DFT results

r2SCAN+D3 predicts that chalcopyrite AgAlS2 [I-42d] has a ΔE_f of -0.9 eV atom⁻¹. hybrid DFT (HSE06) predicts that post-perovskite CaIrO3 has a calculated band gap of 1.3 eV. Experimentally, it has a band gap of 0.34 eV (post-perovskite, resistivity). RPBE predicts that orthorhombic perovskite LaGaO3 has a K_0 of 141 GPa. In the lab, it shows a bulk modulus of 172 GPa (isothermal equation of state from diffraction to 2.2 GPa). MS2 predicts that Fe3P [I-4] has a magnetic moment per atom of 1.5 μ_B/atom. Experiment gives it a saturation moment per atom of 1.44 μB (saturation, extrapolated). revTPSS gives sanmartinite (ZnWO4) a cell volume per atom of 11 Å³ per atom. In experiments on ZnWO4 (P2/c), the volume is 11.07 Å³/atom (293 K, diffraction). DFT (r2SCAN) gives GdPt2 [Fd-3m] a cohesive energy per atom of 6.27 eV atom⁻¹. r2SCAN+D3 predicts that hexagonal Co2Al5 [P63/mmc] has a Co spin moment of 0.00 μ_B. DFT (r2SCAN) predicts that rhombohedral B4C (structure relaxed with r2SCAN+D4) has a high-frequency dielectric constant of 7.84. B3LYP gives perovskite KMgF3 [Pm-3m] (remark: of the electrons alone, at long wavelengths) an index of refraction of 1.41 and an optical birefringence of 0.000. In the lab, it shows a refractive index of 1.404 (powder, at 589 nm, grain immersion). r2SCAN+D3 predicts that cristobalite-like BPO4 has a ΔE_f of -2.5 eV atom⁻¹. revTPSS predicts that alpha-SrTa2O6 has a calculated E_g^dir of 3.41 eV. Measurements on it find a band gap of 4.4 eV (orthorhombic). PBE0 gives orthorhombic NdScO3 [Pnma] a lattice constant a of 5.791 Å, a lattice parameter b of 8.008 Å and a cell parameter along the c axis of 5.570 Å. Experimentally, it has a = 5.776, b = 8.003, c = 5.576 Å (orthorhombic perovskite, Pnma setting, powder X-ray diffraction, on the paper's own axes). vdW-DF-cx gives orthorhombic CsErZnTe3 [Cmcm] a lattice constant a of 4.337 Å, a lattice parameter b of 16.647 Å and a cell parameter along the c axis of 11.461 Å. When CsErZnTe3 (Cmcm) is measured, a = 4.36, b = 16.706, c = 11.534 Å (153 K, diffraction, on the paper's own axes). RPBE gives tetragonal BaMn2Sb2 [I4/mmm] a ΔE_f of -0.5 eV atom⁻¹. r2SCANh gives monoclinic K2SiO3 [P21/c] a cell volume per atom of 17 Å³ per atom. As measured, it has a volume of 16.80 Å³/atom (diffraction). OFR2 gives D03 Fe3Ga [Fm-3m] a cell volume per atom of 12 Å³ per atom. In experiments on Fe3Ga (Pm-3m), the volume is 12.67 Å³/atom (diffraction). r2SCAN-L gives tetragonal Ta5Si3 a lattice constant a of 6.535 Å and a cell parameter along the c axis of 11.896 Å. Experimentally, it has a = 6.517, c = 11.873 Å (diffraction). HSE06+D3 gives rock-salt KCl [Fm-3m] a single-crystal elastic constant C33 of 53.0 GPa, a single-crystal elastic constant C44 of 6.0 GPa and a single-crystal elastic constant C66 of 6.0 GPa. Experimentally, KCl (Fm-3m) has a C44 of 6.2 GPa (rock-salt, single crystal, 293 K). vdW-DF3-opt2 predicts that B2 CoAl has a K_0 of 188 GPa. Measurements on it find a bulk modulus of 162 GPa (CsCl type). PBE+D3 predicts that chalcopyrite ZnGeP2 (remark: of the electrons alone, at long wavelengths) has an index of refraction of 3.45 and an optical birefringence of 0.0444. In experiments on ZnGeP2 (I-42d), the refractive index is 3.09 (chalcopyrite) and the size of the birefringence is 0.0397 (long-wavelength infrared). hybrid DFT (HSE06) gives orthorhombic HgSO4 [Pmn21] a cell volume per atom of 13 Å³ per atom. In experiments on HgSO4 (Pmn21), the volume is 12.65 Å³/atom (diffraction). TASK predicts that monoclinic Cs2SnP2Se6 [P21/c] (at the r2SCAN+rVV10 geometry) has a calculated E_g^dir of 2.91 eV. As measured, Cs2SnP2Se6 (P21/c) has a band gap of 2.06 eV (monoclinic). DFT (r2SCAN) predicts that α-Zr [P63/mmc] has a cell volume per atom of 24 Å³ per atom. As measured, Zr (P63/mmc) has a volume of 23.28 Å³/atom (diffraction). optB86b-vdW predicts that CdCl2-type NiI2 [R-3m] (remark: in its own antiferromagnetic order) has a magnetic moment per atom of 0.0 μ_B/atom.